{"compound": "vacancy-ordered double perovskite rubidium hexachlorotellurate", "space_group": "Fm-3m, #225", "system": "neutral Cl-site vacancy (VCl), 36-atom cell", "experimental value": "undoped Rb2TeCl6 (Fm-3m): optical gap = 2.38 eV (300 K, diffuse reflectance)", "method": "TPSS", "theoretical width of the largest electronic gap close to E_F [eV]": 0.989, "theoretical E_gap (HOMO-LUMO) [eV]": 0.701}
{"compound": "Mo2W2S7Se", "space_group": "Pm, #6", "method": "GFN1-xTB (tight binding)", "theoretical width of the largest electronic gap close to E_F [eV]": 1.338, "theoretical E_gap (HOMO-LUMO) [eV]": 1.338}
{"compound": "AsP", "system": "sheet", "method": "HSE", "theoretical width of the largest electronic gap close to E_F [eV]": 1.227, "theoretical E_gap (HOMO-LUMO) [eV]": 1.227}
{"compound": "Al6P5N", "space_group": "P31m", "system": "neutral N interstitial, 36-atom cell", "method": "PBE+D3(BJ)", "remark": "doubtful", "theoretical width of the largest electronic gap close to E_F [eV]": 0.529}
{"compound": "ordered In2S2.5Se0.5", "space_group": "C2, #5", "method": "r²SCAN+D3(BJ)-ATM", "remark": "doubtful: the k-points may have missed a band edge, or a crossing of bands", "theoretical width of the largest electronic gap close to E_F [eV]": 0.866, "theoretical E_gap (HOMO-LUMO) [eV]": 0.866}
{"compound": "tin carbide (SnC)", "space_group": "P63mc, #186", "system": "C-site P (PC) (site 1 of 2), 1 in 16", "method": "r²SCAN", "theoretical width of the largest electronic gap close to E_F [eV]": 0.676, "theoretical E_gap (HOMO-LUMO) [eV]": 0.000}
{"compound": "alumina (Al2O3)", "space_group": "Pnnm, #58", "experimental value": "Al2O3 (α, R-3c): band gap = 8.8 eV (300 K)", "method": "r²SCAN+rVV10", "theoretical width of the largest electronic gap close to E_F [eV]": 3.875, "theoretical E_gap (HOMO-LUMO) [eV]": 3.875}
{"compound": "Ba6N2SbBi", "space_group": "P-6m2, #187", "system": "N-site O (ON), 1 in 6", "method": "GGA-PBEsol", "theoretical width of the largest electronic gap close to E_F [eV]": 0.775, "theoretical E_gap (HOMO-LUMO) [eV]": 0.000}
{"compound": "alpha-cristobalite silica", "space_group": "P41212, #92", "experimental value": "SiO2 (phase not stated): band gap = 8.8 eV", "method": "GGA-PBE", "theoretical width of the largest electronic gap close to E_F [eV]": 5.626, "theoretical E_gap (HOMO-LUMO) [eV]": 5.626}
{"compound": "VTi2HfO8", "space_group": "Pm, #6", "system": "neutral Ti-site vacancy (v_Ti) (site 1 of 2), 24-atom cell", "method": "GGA-PBEsol", "remark": "doubtful: the moment doesn't fit the electron count, so bands are partly filled on this k-mesh", "theoretical width of the largest electronic gap close to E_F [eV]": 0.762, "theoretical E_gap (HOMO-LUMO) [eV]": 0.000}
{"compound": "ordered MoS1.25Se0.75", "space_group": "Pm, #6", "system": "neutral Se on the S site (SeS) (site 4 of 5), 24-atom cell", "method": "HSE", "theoretical width of the largest electronic gap close to E_F [eV]": 1.166, "theoretical E_gap (HOMO-LUMO) [eV]": 1.166}
{"compound": "ordered GaSe0.5S0.5", "space_group": "R3m, #160", "system": "S-site Te (TeS), 1 in 7", "method": "PBE+D3", "theoretical width of the largest electronic gap close to E_F [eV]": 0.977, "theoretical E_gap (HOMO-LUMO) [eV]": 0.977}
{"compound": "indium monotelluride (InTe)", "system": "In-site Hg (HgIn) in a sheet, 1 in 18", "method": "GGA-PBEsol", "theoretical width of the largest electronic gap close to E_F [eV]": 1.185, "theoretical E_gap (HOMO-LUMO) [eV]": 0.000}
{"compound": "NbTaAl2N4O2", "space_group": "P1, #1", "system": "N-site C (CN) (site 2 of 4), 12.5% C", "method": "GGA-PBE", "theoretical width of the largest electronic gap close to E_F [eV]": 1.353, "theoretical E_gap (HOMO-LUMO) [eV]": 0.942}
{"compound": "AuBr", "space_group": "P42/ncm", "system": "Cd substituting for Au, under +1.2% of biaxial strain in the (001) plane, 25% Cd", "method": "r²SCAN", "theoretical width of the largest electronic gap close to E_F [eV]": 0.364, "theoretical E_gap (HOMO-LUMO) [eV]": 0.000}
{"compound": "In2Ga3AlN6", "space_group": "P3m1", "method": "HSEsol", "theoretical width of the largest electronic gap close to E_F [eV]": 1.530, "theoretical E_gap (HOMO-LUMO) [eV]": 1.530}
{"compound": "rutile TiO2", "space_group": "P42/mnm", "experimental value": "band gap = 3.03 eV (rutile, bulk)", "method": "r²SCAN+D3(BJ)-ATM", "theoretical width of the largest electronic gap close to E_F [eV]": 2.225, "theoretical E_gap (HOMO-LUMO) [eV]": 2.225}
{"compound": "TiAl2Ba3O8", "space_group": "Cm, #8", "method": "GGA-PBE", "theoretical width of the largest electronic gap close to E_F [eV]": 2.320, "theoretical E_gap (HOMO-LUMO) [eV]": 2.320}
{"compound": "BaSi6N8", "space_group": "Imm2", "method": "GGA-PBE", "theoretical width of the largest electronic gap close to E_F [eV]": 3.261, "theoretical E_gap (HOMO-LUMO) [eV]": 3.261}
{"compound": "GeSiN2O", "space_group": "P21, #4", "method": "HSE06@PBE", "theoretical width of the largest electronic gap close to E_F [eV]": 5.355, "theoretical E_gap (HOMO-LUMO) [eV]": 5.355}
{"compound": "GeSi5N8", "space_group": "I-4", "system": "neutral N vacancy (next to 1 Ge and 2 Si), 28-atom cell", "method": "PBEsol+D3(BJ)", "theoretical width of the largest electronic gap close to E_F [eV]": 1.227, "theoretical E_gap (HOMO-LUMO) [eV]": 0.163}
{"compound": "CuBiSeO", "space_group": "P4/nmm, #129", "experimental value": "band gap = 0.82 eV (ZrSiCuAs type)", "method": "r²SCAN", "theoretical width of the largest electronic gap close to E_F [eV]": 0.566, "theoretical E_gap (HOMO-LUMO) [eV]": 0.566}
{"compound": "Sn3GeO8", "space_group": "Immm", "method": "PBE+D3", "theoretical width of the largest electronic gap close to E_F [eV]": 0.460, "theoretical E_gap (HOMO-LUMO) [eV]": 0.460}
{"compound": "ordered Mg0.5Zn0.5Cl2", "system": "2D sheet", "method": "r²SCAN+D3(BJ)", "theoretical width of the largest electronic gap close to E_F [eV]": 5.199, "theoretical E_gap (HOMO-LUMO) [eV]": 5.199}
{"compound": "Zr2LaNaO6", "space_group": "Imm2, #44", "system": "neutral Na on the La site (NaLa), 40-atom cell", "method": "GGA-PBE", "theoretical width of the largest electronic gap close to E_F [eV]": 3.799, "theoretical E_gap (HOMO-LUMO) [eV]": 0.000}
{"compound": "α-quartz germanium dioxide", "experimental value": "band gap = 6.6 eV (hexagonal, quartz type)", "method": "HSE06@PBE", "theoretical width of the largest electronic gap close to E_F [eV]": 5.048, "theoretical E_gap (HOMO-LUMO) [eV]": 5.048}
{"compound": "In2ScYN4", "space_group": "R-3m, #166", "method": "GGA-PBEsol", "theoretical width of the largest electronic gap close to E_F [eV]": 1.928, "theoretical E_gap (HOMO-LUMO) [eV]": 1.928}
{"compound": "Sn4Se7S", "space_group": "P3m1", "method": "DFT-LDA", "theoretical width of the largest electronic gap close to E_F [eV]": 0.601, "theoretical E_gap (HOMO-LUMO) [eV]": 0.601}
{"compound": "Bi2Sb2SeS3Te2", "system": "neutral S-site vacancy (VS) (site 1 of 3) in a sheet, 20-atom cell", "method": "HSE06@PBE", "theoretical width of the largest electronic gap close to E_F [eV]": 0.827, "theoretical E_gap (HOMO-LUMO) [eV]": 0.827}
{"compound": "ordered WS1.5Se0.5", "space_group": "Pmm2, #25", "method": "HSE", "remark": "doubtful: the step to a band edge, which was taken from another method's bands, may not hold here", "theoretical width of the largest electronic gap close to E_F [eV]": 1.456, "theoretical E_gap (HOMO-LUMO) [eV]": 1.456}
{"compound": "ordered Mg0.5Zn0.5O", "space_group": "P3m1, #156", "system": "O-site Br (BrO) (site 6 of 6), 1 in 18", "experimental value": "Mg0.5Zn0.5O (alloy, P63mc): band gap = 4.5 eV (film)", "method": "PW91", "theoretical width of the largest electronic gap close to E_F [eV]": 1.311, "theoretical E_gap (HOMO-LUMO) [eV]": 0.000}
{"compound": "wurtzite ZnTe", "space_group": "P63mc", "system": "neutral Te vacancy, 36-atom cell", "experimental value": "ZnTe (P63mc): band gap = 2.3 eV (nanostructure, micro-photoluminescence of single nanowires at room temperature)", "method": "HSE06@PBE", "theoretical width of the largest electronic gap close to E_F [eV]": 2.412, "theoretical E_gap (HOMO-LUMO) [eV]": 2.412}